Simulation summary

LiCu2GaTi2O8 (space group No. 44) by r²SCAN+U → bulk modulus B 146 GPa
Fe2VAl (space group No. 225), temperature: 300 by Boltzmann equation in the hybrid HSE06 → Tr(κph)/3 at 300 K at the HSE06 level 104.8 W/mK, lattice thermal conductivity along the least conductive direction at 300 K (BTE, HSE06) 104.75 W/mK, ratio of κL along the most conductive direction to that along the least conductive at 300 K (Boltzmann transport, HSE06) 1.00, avg. phonon linewidth/frequency (300 K, BTE, HSE06) 0.10 %, fractional contribution of the wave-like channel to κph at T = 300 K (BTE, HSE06 force constants) 0.00 % [measured: thermal conductivity = 22.8 W/(m K) (polycrystal, 300 K, less the electrons' part, measured total less the Wiedemann-Franz part)]
ordered Zr0.75Ti0.25N (space group No. 139) by linear response in PBEsol → electron-phonon coupling constant 0.85
Mg10N (space group No. 164) by DFT-r2SCAN → volumetric mass density 1.88 g/cm^3, decomposition energy ΔEd (compound minus competing phases) 69 meV/atom, cohesive energy per atom 2.13 eV atom⁻¹, total density of states (TDOS) at EF 0.35 per eV per atom
Rh2Ir (space group No. 71) by DFT-r2SCAN → formation energy per atom -0.03 eV atom⁻¹
AgZnInF6 (space group No. 146) by G₀W₀@r²SCAN → onset energy of fast electron-initiated impact ionization (G0W0) 14.3 eV, calculated G₀W₀ bandgap Eg entering the impact ionisation rates 5.69 eV, one-shot GW lifetime of electrons 15 eV above the bottom of the conduction band 7.39 fs
zinc-blende ZnO by DD-r²SCANH with spin-orbit coupling → bandgap difference (lowest direct − fundamental, DD-r2SCANH) 0.00 eV
Be3PoTe2 (space group No. 156), temperature: 300 by Boltzmann equation in r²SCAN+rVV10 → average κ_lat (r2SCAN+vdW, 300 K) 42.0 W/mK, 300 K lattice thermal conductivity (LTC) in the lowest-κ direction from r2SCAN Boltzmann transport calculations 26.96 W/mK, lattice thermal conductivity anisotropy ratio κ_max/κ_min at 300 K (BTE, r2SCAN) 1.84, mean fractional phonon linewidth at T = 300 K from r²SCAN Boltzmann transport calculations 0.31 %, proportion of κL due to wave-like phonon tunnelling at 300 K (Boltzmann equation, r2SCAN) 0.26 %
Be5Ge2Si3N10 (space group No. 115) by DFT-HSE06 → formation energy per atom -1.05 eV atom⁻¹
NbRuB (301) surface (space group No. 51) by DFT-r2SCAN → specific surface energy 3.07 J/m^2
6H-GaAs (space group No. 186) by r²SCAN+rVV10 → volumetric mass density 5.34 g/cm^3, decomposition energy ΔEd (compound minus competing phases) -437 meV/atom, cohesive energy per atom 3.48 eV atom⁻¹ [measured: GaAs (F-43m): cohesive energy = 3.18 eV per atom; GaAs (cubic, F-43m): density = 5.32 g/cm³ (298 K)]
NiCoO2 (space group No. 11) by DFT-r2SCAN → volume 9.6 A^3/atom